Computed values

formula	space group	system	functional	remark	result	lab value
orthorhombic niobium silicide Nb5Si3	#69	bismuth dopant on a silicon site (BiSi) (site 3 of 3), 1 out of 12	r2SCAN	-	electronic DOS in a window of about ±0.4 eV centered on the Fermi energy 0.437 states/eV per atom	-
monoclinic ordered InP0.5As0.25Sb0.25	#8	selenium dopant on an arsenic site (SeAs) (site 2 of 2), 1 out of 4	r2SCAN	doubtful	ΔE_sub 0.03 eV	-
Ta4VMo	P4/mmm	-	PET-MAD-S 1.6 (machine-learned potential)	-	lowest optical phonon frequency at Γ (imaginary shown as negative) 67.13 cm⁻¹	-
trigonal potassium bismuth sulfide KBiS2(10-10) slab	#164	film 10.5 angstroms in thickness	PBEsol+D3(BJ)	-	EA 3.37 eV	-
CoPt2Pd	P4/mmm	(110) surface, 5.7 Å film	r2SCAN	-	electronic DOS in a window of about ±0.2 eV centered on the Fermi energy 1.035 states/eV per atom; spin polarization ratio near the Fermi energy -34.44 %; largest on-site spin moment 2.341 μ_B	-
trigonal ordered Ta1.75Nb0.25N	#156	neutral tantalum self-interstitial (Ta_i), 48-atom simulation cell, with respect to the elemental phases	r2SCAN+SOC	doubtful: it includes the strain energy of another functional's geometry	E_form 9.19 eV	-
HfWSi	Pnma	-	N12	-	electronic DOS in a window of about ±0.4 eV centered on the Fermi energy 0.409 states/eV per atom	-
Ti2In3	P4/m	(110) surface, 9.5 Å film	HSEsol	doubtful: it includes the strain energy of another functional's geometry	E_surf 1.53 J/m²	-
NaCrSe2	P-3m1	neutral Na vacancy, 36-atom cell, from the pure elements	r2SCAN	-	E_form 2.44 eV	-
GaBNP	C2/m	sheet, 2 layers	HSE06+D3	doubtful: the k-points may have missed a band edge, or a crossing of bands	theoretical Eg 2.28 eV	-
monoclinic ordered CdI1.25Br0.75	#6	-	HSE06+D3	-	crystal density 5.284 g cm⁻³; average distance from each atom to its closest neighbor 2.886 Å; cell parameter a 7.212 Å; cell length b 4.199 Å; cell parameter along the c axis 13.89 Å; lattice angle β of the conventional cell 98.49 degrees	-
monoclinic AuClF	#15	-	vdW-DF3-opt2	-	atomic volume 19.9 Å³/atom	-
monoclinic IPoSb	#12	tin dopant on an antimony site (SnSb), 1 out of 12	LDA	-	ΔE_sub 0.08 eV	-
monoclinic Ti6CoCu5 intermetallic	#12	(001) surface plane, film 18.9 angstroms in thickness	MACE-MPA-0 (machine-learned potential)	-	E_surf 1.56 J/m²	-
tetragonal magnesium chromium sulfide MgCr5S8	#119	neutral magnesium self-interstitial (Mg_i), 28-atom simulation cell, with respect to the elemental phases	r2SCAN	-	E_form -1.31 eV	-
Sr6Au9Ag3Al10Cd2	P1	middle pair	r2SCAN+SOC	doubtful: it includes the strain energy of another functional's geometry	energy of the pair relative to the two isolated defects 0.107 eV	-
CoNiCu3	I4mm	(110) surface, 5.3 Å film	r2SCAN+rVV10	-	electronic DOS in a window of about ±0.2 eV centered on the Fermi energy 0.730 states/eV per atom; spin polarization ratio near the Fermi energy -57.21 %; largest on-site spin moment 2.075 μ_B	-
LaGa3	C2/m	-	r2SCAN	-	electronic DOS in a window of about ±0.2 eV centered on the Fermi energy 0.210 states/eV per atom	-
tetragonal Y2Ir3NiAl4 intermetallic	#115	neutral nickel on the yttrium site (NiY), calculated in a cell of 30 atoms	PBEsol	doubtful: it relaxed to a cell whose proportions differ from the given one's by over 8%	electronic DOS in a window of about ±0.4 eV centered on the Fermi energy 0.521 states/eV per atom	-
TiTa6Nb2	P-3m1	-	MACE-MPA-0 (machine-learned potential)	without LO-TO splitting	highest optical phonon frequency at Γ 183 cm⁻¹	-
rhombohedral Ti2TaMo2 intermetallic	#166	neutral tantalum on the titanium site (TaTi), calculated in a cell of 35 atoms	r2SCAN	-	electronic DOS in a window of about ±0.4 eV centered on the Fermi energy 1.031 states/eV per atom	-
rhombohedral barium chromium oxide Ba3Cr2O8	#166	-	PBEsol	-	cell parameter a 5.684 Å; cell parameter along the c axis 21.21 Å	a = 5.742, c = 21.387 Å (rhombohedral R-3m, hexagonal axes, 300 K, hexagonal setting, powder neutron diffraction)
Cs3Au2I	P4/mmm	neutral I vacancy, 24-atom cell	MS-B86bl	-	theoretical width of the largest electronic gap close to EF 1.939 eV; theoretical electronic gap between occupied and empty levels 0.000 eV	-
wurtzstannite Cu2GeS4Zn	-	iron dopant on a copper site (FeCu), 1 out of 8	r2SCAN	-	cell parameter a 7.422 Å; cell length b 6.502 Å; cell parameter along the c axis 6.176 Å; mean dopant–neighbour distance over the 4 closest atoms 2.295 Å; ΔV/V (per-atom volumes) 0.530 %	-
rhombohedral platinum silver boride Pt2AgB(11-20) slab	#160	film 4.5 angstroms in thickness	PBEsol	-	work function Φ 5.04 eV	-
SrPd2P4	-	(100) film, about 10 Å thick (on the ordered crystal's own axes)	BEEF-vdW	-	theoretical Eg 0.00 eV	-
triclinic ordered In0.5Ga0.5P0.75As0.25	#1	tin dopant on a gallium site (SnGa) (site 3 of 4), 1 out of 8	LDA	-	theoretical electronic gap between occupied and empty levels 0.000 eV	-
lead manganese bromide PbMn2Br6	-	tellurium dopant on a bromine site (TeBr) (next to 3 Mn) in a sheet, 1 out of 18	r2SCAN+rVV10	-	net μ_spin per cell 29 μ_B; largest on-site spin moment 4.623 μ_B	-
hexagonal ordered Mo0.5W0.5Pt2	#191	-	AM05	-	electronic DOS in a window of about ±0.4 eV centered on the Fermi energy 0.782 states/eV per atom	-
tetragonal ordered Mo0.5W0.5O3	#99	-	HSE06	doubtful: it includes the strain energy of another functional's geometry	ΔE_mix vs. P4/nmm WO3 and P4/nmm MoO3 2.710 meV per atom	-
tetragonal Nb6PtGa intermetallic	#139	(100) surface plane, film 4.8 angstroms in thickness	HSE06	doubtful: it includes the strain energy of another functional's geometry	E_surf 2.13 J/m²	-
tetragonal CaLa2Zn3 intermetallic	#123	neutral zinc on the lanthanum site (ZnLa), calculated in a cell of 24 atoms	HISS	-	electronic DOS in a window of about ±0.4 eV centered on the Fermi energy 0.613 states/eV per atom	-